Calculations on Cr (Im-3m) with r²SCAN yield a DOS within ~0.2 eV of EF of 0.615 states/eV per atom and a ⟨vF⟩ of 5.658 10⁵ m/s.

With r²SCAN, we obtain for a neutral vacant silicon site (Va(Si)) (next to 1 Ge and 3 Si) in GeSi3 (P3m1, no. 156) (-1.5% biaxial (0001) strain, 36-atom supercell, Si-rich conditions) (remark: doubtful: it includes the strain energy of another functional's geometry) an E_form of 3.7 eV.

Calculations on a zinc substitutional on aluminum (Zn(Al)) (12-fold site) in La3Al11 (C2/m, no. 12) (on 1 of 22 sublattice sites) with r²SCAN yield an a-axis length of 13.81 angstrom, a lattice parameter b of 10.12 angstrom, a c-axis lattice parameter of 4.424 angstrom, a ⟨dNN⟩ (dopant site, 12-fold coordination) of 3.085 angstrom and a change in average atomic volume of -0.138 %.

Calculations on the (100) surface of TiO2(B) (C2/m) (5.9 Å film) with GGA-PBEsol (remark: doubtful: it includes the strain energy of another functional's geometry) yield a surface formation energy of 0.5 J m-2. In the lab, TiO2 (rutile, P42/mnm) shows a mean surface energy of 2.2 J/m² (calorimetry).

With PBE+D3(BJ), we obtain for WTiS2Te2 (P-6m2) a DOS within ~0.4 eV of EF of 0.487 states/eV per atom, a near-EF spin polarization of 11.30 % and a largest local spin magnetic moment μ_spin of 0.296 μ_B.

With r²SCAN, we obtain for TiGeSi (F222) an a-axis length of 4.907 angstrom, a lattice parameter b of 8.436 angstrom, a c-axis lattice parameter of 8.635 angstrom, a crystal density of 5.522 g/cm^3, a mean nearest-neighbour (NN) spacing of 2.578 angstrom and a minimum interatomic distance of 2.575 angstrom.

With HSEsol, we obtain for neutral aluminum on the gallium site (Al(Ga)) in GaAlBAs3 (P3m1, no. 156) (24 atoms per supercell) a computed largest Eg near the Fermi energy of 1.075 eV and a computed E_LUMO − E_HOMO of 1.075 eV.

With PET-MAD-S 1.6+D3(BJ) (machine-learned potential), we obtain for a sheet of SnSSe (C2/m, no. 12) (2 ML) an energy of cleavage of 0.3 J m-2.

Calculations on the (110) facet of chalcopyrite copper indium diselenide (d_slab = 6.1 Å) with GGA-PBE (remark: doubtful: it includes the strain energy of another functional's geometry) yield a surface formation energy of 0.4 J m-2.

Calculations on a sheet of carbon (C) (Fmmm, no. 69) (2 ML) with GGA-PBEsol (remark: doubtful) yield a workfunction of 4.3 eV. Experimentally, C (graphene, P63/mmc) has a work function of 4.34 eV (monolayer, film).

With GGA-PBE, we obtain for a neutral vacant zinc site (Va(Zn)) in C15 HfZn2 (24 atoms per supercell) an average outward displacement of the defect's nearest neighbors of -0.083 angstrom and a largest displacement magnitude among host-lattice atoms of 0.088 angstrom.

With GGA-PBEsol, we obtain for a fluorine substitutional on nitrogen (F(N)) in TaMoN (P4/nmm, no. 129) (on 1 of 8 sublattice sites) (remark: doubtful: it includes the strain energy of another functional's geometry) a substitution energy of 2.1 eV.